Simulation summary

formula, symmetry, case, functional, volume [Å³ per atom], observed
CdPbSeTe, "P3m1, #156", -, PET-OMat-S (machine-learned potential), 38.8, -
ZnMgSiO₄, "C2/m, #12", -, PBE, 10.9, -
W₂ThLaB₈, "Amm2, #38", "(001) biaxial strain, ε = -1.5%", r2SCAN+D3(BJ)-ATM+SOC, 11.1, -
ordered Ba₀.₅Ca₀.₅Sb₂, "Pm, #6", -, PBEsol, 30.8, -
InLiO, P4/mmm, -, PBE, 13.9, -
ordered Sn₀.₅Si₀.₅O₂, "C2, #5", -, SevenNet-l3i5 (machine-learned potential), 19.2, -
Bi₂HfSrSb₄, "P4/mmm, #123", pressure: 3 GPa, MACE-MPA-0 (machine-learned potential), 26.8, -
h-boron nitride, "P6₃/mmc, #194", uniaxial strain ε = +3% along [1-100], GFN1-xTB (tight binding), 9.4, unstrained BN (P63/mmc): volume = 9.04 Å³/atom (diffraction)
AuInI4, C2/m, at 3 GPa, PET-MAD-S 1.6+D3(BJ) (machine-learned potential), 31.1, -
CsZnF3, Pm-3m, -, LDA, 14.1, -
InCuNCl, "R3m, #160", -, optB88-vdW, 16.2, -
NiIrSi, "P6₃/mmc, #194", -, revPBE, 12.5, -
rock-salt sodium fluoride, "Fm-3m, #225", -, PBEsol, 12.4, "volume = 12.49 Å³/atom (341 K, diffraction)"
NiCo₃Fe₂, "P3m1, #156", "(11-20) biaxial strain, ε = +1.5%", EAM (force field), 11.5, -
half-Heusler CuMgSb, -, -, PBE, 20.3, volume = 19.55 Å³/atom (diffraction)
LuLa₃O₆, "R-3, #148", -, SevenNet-0 (machine-learned potential), 17.3, -